First-principles data

AgAuCuSbTe4 (space group P222)
functional: TASK
electronic density of states near the Fermi level (within about 0.2 eV): 0.606 states/eV per atom

SnGeS4 (space group Pc)
functional: r2SCAN+D3(BJ)-ATM
static k value: 8.9

CsPSSe2 (space group Immm, No. 71), +0.8% axial strain in the [100] direction
functional: HSE
a-axis length: 7.595 Å
unit-cell edge length b: 9.622 Å
cell length c: 9.883 Å
crystallographic density Dx: 3.254 g/cm^3
avg. NN distance rNN: 2.480 Å
minimum distance from S to its nearest neighbors: 2.140 Å

zinc(II) oxide (space group P3m1, No. 156)
functional: G0W0+BSE
BSE refractive index at 589 nm: 2.156
lab value: ZnO (phase not stated): refractive index 2.01 (at 589 nm, hexagonal)

lithium hexafluoroarsenate (space group C2/m, No. 12)
functional: PET-MAD-S 1.6 (machine-learned potential)
V/N: 12.2 A^3/atom

indium(III) antimonide (space group R-3m, No. 166)
functional: TM
V/N: 27.1 A^3/atom
lab value: InSb (F-43m): volume 33.98 Å³/atom (diffraction)

AlMo5 (space group P2/m, No. 10)
functional: GGA-PBEsol
V/N: 15.1 A^3/atom

Bi3FeO (space group Pm-3m, No. 221)
functional: PBEsol+SOC
remark: not the ground state; doubtful
net spin moment: 0.56 μ_B/atom

CsNaO2Zn (space group C2/c, No. 15)
functional: r2SCAN+D3(BJ)-ATM
formation enthalpy: -1.54 eV atom⁻¹

O6Sn2Zr (space group P-31m, No. 162)
functional: r²SCAN
V/N: 12.2 A^3/atom

MgBeZn4Se2Te4 (space group Cm)
functional: GGA-PBEsol
V/N: 25.6 A^3/atom

CaMgPd2Ge2 (space group P-3m1)
functional: PET-OMAD-S (machine-learned potential)
remark: without LO-TO splitting
highest phonon wavenumber at q = 0 (without LO–TO splitting): 271 cm^-1